Calculated properties

Calculations on rhombohedral intermetallic YNbNi2Sn2 (space group R3m, No. 160) with WC yield a calculated smallest direct gap of 0.814 eV.

Calculations on InAl3AsSb3 (space group Amm2) with TM yield a calculated smallest direct gap of 0.613 eV.

Calculations on monoclinic SnIBr2 (space group C2/m, No. 12) with r2SCANh yield a calculated smallest direct gap of 3.068 eV.

With DFT-LDA, we obtain for monoclinic hafnium tin selenide (Hf2SnSe6) (space group C2/m, No. 12) a calculated smallest direct gap of 0.643 eV.

Calculations on ZrTiSn2S8 (space group C2/m) with SCAN yield a calculated smallest direct gap of 0.489 eV.

With rev-vdW-DF2, we obtain for trigonal hafnium zirconium tin selenide (Hf2ZrSn2Se10) (space group P-3m1, No. 164) ((0001) biaxial strain, ε = -1%) a calculated smallest direct gap of 0.761 eV.

With M06-SX, we obtain for tetragonal silver mercury aluminum sulfide (AgHg2AlS4) (space group I-42m, No. 121) a calculated smallest direct gap of 1.799 eV.

With GW (G₀W₀@r2SCAN), we obtain for monoclinic C2I4O2Pt2 (space group C2/c, No. 15) a calculated smallest direct gap of 3.384 eV.

Calculations on AgCuMgSiSe4 (space group I-4) with HSE yield a calculated smallest direct gap of 1.876 eV and a median optical transition energy E_med of 6.423 eV.

Calculations on hexagonal GaBN2 (space group P-6m2, No. 187) (at 3 gigapascals) with HSE06+D3 yield a calculated smallest direct gap of 3.005 eV.

Calculations on LaBiAl2O6 (space group P-3m1) with GW (G₀W₀@r2SCAN) yield a calculated smallest direct gap of 3.962 eV and a median optical transition energy E_med of 9.308 eV.

Calculations on an atomically thin sheet of ordered PbSe0.5Te0.5 with sX-LDA yield a calculated smallest direct gap of 1.180 eV.

With r2SCANh, we obtain for paraelectric lithium niobate a calculated smallest direct gap of 3.920 eV. Experiment gives LiNbO3 (R3c) a smallest direct gap of 3.8 eV (single crystal, optical absorption).

With DSH, we obtain for CaPbF6 (space group R-3) a calculated smallest direct gap of 7.359 eV.

With HSE, we obtain for tetragonal strontium cadmium hydride (Sr2CdH6) (space group I4/mmm, No. 139) a calculated smallest direct gap of 3.062 eV.

Calculations on trigonal Lu2S2Te (space group P-3m1, No. 164) with PBEsol+SOC yield a calculated smallest direct gap of 1.861 eV.

With r²SCAN, we obtain for BaLi4Sb2 (space group R-3m) (+4.5% shear strain between [0001] and [11-20]) a calculated smallest direct gap of 1.494 eV.

With HSE, we obtain for cubic cesium potassium yttrium bromide (Cs2KYBr6) (space group Fm-3m, No. 225) ((001) biaxial strain, ε = +2.4%) a calculated smallest direct gap of 5.353 eV, a ΔE vs. the undeformed cell of 4.555 meV atom⁻¹ and an average in-plane normal stress (+ tensile, − compressive) of 0.702 GPa.

With M05-2X, we obtain for orthorhombic barium hafnium tin sulfide (Ba2HfSnS6) (space group Pmn21, No. 31) a calculated smallest direct gap of 4.715 eV.

With HSE, we obtain for monoclinic silver arsenate (Ag3AsO4) (space group C2/c, No. 15) a calculated smallest direct gap of 1.772 eV. Experimentally, Ag3AsO4 (P-43n) has a band gap of 1.55 eV (powder, diffuse reflectance).

With PBE0, we obtain for K4Na2SbBi (space group P-6m2) (-3.6% uniaxial strain along [1-100]) a calculated smallest direct gap of 1.173 eV.

With GW (G₀W₀@PBEsol), we obtain for monoclinic ordered CuIn0.5Al0.5O2 (space group P2/m, No. 10) ((100) biaxial strain, ε = +1%) a calculated smallest direct gap of 2.288 eV.

Calculations on orthorhombic ordered Cd0.75Hg0.25Te (space group Fmm2, No. 42) (uniaxially strained by -0.75% along [110]) with GW (G₀W₀@r2SCAN) yield a calculated smallest direct gap of 1.117 eV. Experimentally, Cd0.75Hg0.25Te (alloy, F-43m) has an optical gap of 1.03 eV (film, electrodeposited, annealed at 300 C, optical absorption).

Calculations on trigonal Ge2Bi2S5 (space group P-3m1, No. 164) ((0001) biaxial strain, ε = -1.2%) with rev-vdW-DF2 yield a calculated smallest direct gap of 0.619 eV.

With B3LYP, we obtain for wolframite-type scandium niobate a calculated smallest direct gap of 5.442 eV. As measured, ScNbO4 (P2/c) has an optical gap of 4.8 eV (from a fit with excitons, not a Tauc plot, at room temperature, by diffuse reflectance, on a powder).

Calculations on 2H delafossite YCuO2 (under biaxial strain of +2.4% in the (10-10) plane, other dimensions fixed) with DD-RSH-CAM yield a calculated smallest direct gap of 5.111 eV.

Calculations on COS (space group R3m) with HSE06+D3 yield a calculated smallest direct gap of 6.373 eV, a G_H of 2.58 GPa, an E_VRH of 6.59 GPa, an elastic stiffness coefficient c11 of 7.60 GPa, an elastic stiffness coefficient c12 of 3.48 GPa and an elastic stiffness coefficient c13 of 0.84 GPa.

With r²SCAN, we obtain for Cd6SnO8 (space group Fm-3m) (at 2 GPa) a calculated smallest direct gap of 0.552 eV.

With B1WC, we obtain for triclinic C6H16O4P2 (space group P-1, No. 2) a calculated smallest direct gap of 5.539 eV.

Calculations on triclinic C4H4GaI3N2 (space group P-1, No. 2) with HSEsol+SOC yield a calculated smallest direct gap of 3.153 eV.

With LAK, we obtain for orthorhombic ordered Cd0.25Hg0.75S0.75Se0.25 (space group Amm2, No. 38) (remark: doubtful: the gap is so narrow that the bands may be crossed or inverted) a calculated smallest direct gap of 0.137 eV.

Calculations on SbNO (space group I212121) (-3% uniaxial strain along [001]) with MS2 yield a calculated smallest direct gap of 1.981 eV.